Simulation summary

1. AgAlTe2 (silver aluminum telluride) (R-3m), (11-20) slab, 6.1 Å film: PBE workfunction 4.45 eV
2. SSeW, phosphorus on the selenium site (PSe) in a sheet, 1 in 12: LDA (remark: doubtful) workfunction 6.06 eV
3. fully lithiated graphite (C6Li), (10-10) slab, 14.9 Å film: PBEsol workfunction 5.51 eV
4. Ca2N (dicalcium nitride) (R-3m), (11-20) slab, 3.6 Å film: PBE (remark: doubtful) workfunction 0.88 eV; vs experiment: Ca2N (R-3m): work function 3.5 eV (photoemission)
5. BaPb3 (R-3m), (0001) surface, 14.3 Å film: PBE workfunction 2.82 eV
6. (0 1 0) GeTlY surface (Cmcm), 20.7 Å film: PBEsol workfunction 3.51 eV
7. In2BPSb2 (P3m1), (11-20) surface, 6.3 Å film: r²SCAN+SOC workfunction 4.23 eV
8. (10-10) IrPd3 surface (P-3m1), 4.7 Å film: rVV10 workfunction 5.49 eV
9. (1 0 0) Co2FeNi2 surface (C2/m), 10.6 Å film: PBEsol workfunction 4.74 eV
10. (11-20) alpha-thallium surface, 8.6 Å film: WC workfunction 3.58 eV; vs experiment: Tl (P63/mmc): work function 3.95 eV
11. (1 0 0) AgHf2 surface (I4/mmm), 6.4 Å film: PBEsol workfunction 3.22 eV
12. FeB-type TiSi (Pnma), (001) surface, 4.9 Å film: PBE workfunction 4.25 eV
13. (1 0 0) GePdPtSi surface (Pmn2_1), 3.6 Å film: PBE workfunction 4.75 eV
14. (0 0 1) B1 hafnium carbide surface, 9.2 Å film: PBEsol workfunction 3.99 eV; vs experiment: HfC (Fm-3m): work function 3.3 eV (approximate value)
15. (0 1 0) marcasite-type copper diselenide surface, 18.7 Å film: PBE workfunction 5.07 eV
16. NbIrSi (Pnma), (001) surface, 7.3 Å film: LDA workfunction 4.50 eV